Calculated properties

* L10 AuPd: PBEsol Drude plasma energy (mean over directions) 6.557 eV, Drude plasma energy (in the basal plane) 6.750 eV, Drude plasma energy (along c) 6.154 eV, resistivity times mean free path, ρλ (mean over directions) 9.134 10⁻¹⁶ Ω m², resistivity times mean free path, ρλ (in the basal plane) 8.191 10⁻¹⁶ Ω m², resistivity times mean free path, ρλ (along c) 11.87 10⁻¹⁶ Ω m²
* Ni-Pd compound NiPd₃ in Pm3̄m, no. 221: PBEsol Drude plasma energy (mean over directions) 7.014 eV, resistivity times mean free path, ρλ (mean over directions) 4.420 10⁻¹⁶ Ω m², energy of mixing from Ni and Pd in the Fm-3m structure 29.06 meV/atom, Poisson's ratio (Hill average) 0.348, longitudinal speed of sound in a polycrystal 5.069 km/s, transverse speed of sound in a polycrystal 2.446 km/s
* fcc indium: LDA Drude plasma energy (mean over directions) 10.68 eV, resistivity times mean free path, ρλ (mean over directions) 6.880 10⁻¹⁶ Ω m² [observed: In (I4/mmm): plasma energy = 10.9 eV (unrestricted Drude plus two-Lorentz fit)]
* CsCl-type AuMg: PBEsol Drude plasma energy (mean over directions) 8.855 eV, resistivity times mean free path, ρλ (mean over directions) 8.674 10⁻¹⁶ Ω m², Poisson's ratio (Hill average) 0.342, longitudinal speed of sound in a polycrystal 3.601 km/s, transverse speed of sound in a polycrystal 1.764 km/s, elastic Debye temperature 228.2 K
* Ru-Ir compound RuIr in P4/mmm, no. 123: WC Drude plasma energy (mean over directions) 9.739 eV, Drude plasma energy (in the basal plane) 9.782 eV, Drude plasma energy (along c) 9.654 eV, resistivity times mean free path, ρλ (mean over directions) 3.976 10⁻¹⁶ Ω m², resistivity times mean free path, ρλ (in the basal plane) 3.926 10⁻¹⁶ Ω m², resistivity times mean free path, ρλ (along c) 4.078 10⁻¹⁶ Ω m²